When orthorhombic Al2 As2 Ga1 P1 in Imm2, #44 is calculated with PBE, the calculated electronic band gap is 1.5 eV.

When orthorhombic As2 In3 P1 in Cmc2_1, #36 is calculated with HSE06, the calculated electronic band gap is 0.8 eV. Measurements on As2 In3 P1 (alloy, F-43m) find a band gap of 0.7 eV (0 K, transmission edge and photoluminescence).

When cubic ordered GaP0.875As0.125 in F-43m, #216 (biaxially strained by +2.25% in the (111) plane, cell otherwise fixed) is calculated with PBE, the calculated electronic band gap is 0.9 eV.

We ran PBEsol on tetragonal Co1 Hf1 Ni1 Si2 in I-4m2, #119 (biaxially strained by +2.4% in the (001) plane) and found that its calculated electronic band gap is 0.0 eV.

We ran HSE06 on GaScInN3 in P3m1 and found that its calculated electronic band gap is 2.6 eV.

We ran r²SCAN on trigonal ordered MgBr1.5I0.5 in P3m1, #156 (+1.5% uniaxial strain parallel to [11-20]) and found that its calculated electronic band gap is 3.8 eV.

We ran rVV10 on tetragonal Hf1 O9 Sr3 Ti2 in P4/mmm, #123 (biaxially strained by +2% in the (001) plane, cell otherwise fixed) and found that its calculated electronic band gap is 1.7 eV.

When cubic GeTe in Fm-3m, #225 is calculated with HSE06, the calculated electronic band gap is 0.5 eV. Experiment gives GeTe (R3m) an optical gap of 0.8 eV (crystalline, approximate absorption edge, probably Burstein-shifted above the true gap).

We ran rSCAN on ferroelectric LiNbO3 in R3c and found that its calculated electronic band gap is 3.8 eV. As measured, it has an optical gap of 3.85 eV (single crystal, congruent composition, absorption edge at 322 nm).

When B2 CoAl in Pm-3m (+1% biaxial strain in the (001) plane) is calculated with PBE, the calculated electronic band gap is 0.0 eV. In experiments on unstrained CoAl (Pm-3m), the band gap is 0 eV (metallic, no gap).

We ran PBE on Cd2V2O7 in C2/m and found that its calculated electronic band gap is 2.5 eV.

We ran HSE06 on trigonal Pt1 S3 Se1 Sn1 in P3m1, #156 (biaxially strained by -2.4% in the (0001) plane) and found that its calculated electronic band gap is 1.2 eV.

We ran PBE on orthorhombic C1 N1 Nb2 in Imm2, #44 and found that its calculated electronic band gap is 0.0 eV.

We ran PBE on Nb4CNS2 in P-3m1 (+1.2% shear strain between [1-100] and [0001]) and found that its calculated electronic band gap is 0.0 eV.

We ran LDA on monoclinic Co1 Ge7 Ni7 Si1 in Cm, #8 and found that its calculated electronic band gap is 0.0 eV.

When Janus SnSSe in P3m1, #156 (biaxially strained by +1.2% in the (0001) plane) is calculated with PBE+D3(BJ), the calculated electronic band gap is 0.6 eV. Measurements on SnSSe (alloy, P-3m1) find a band gap of 1.59 eV (nanostructure, diffuse reflectance).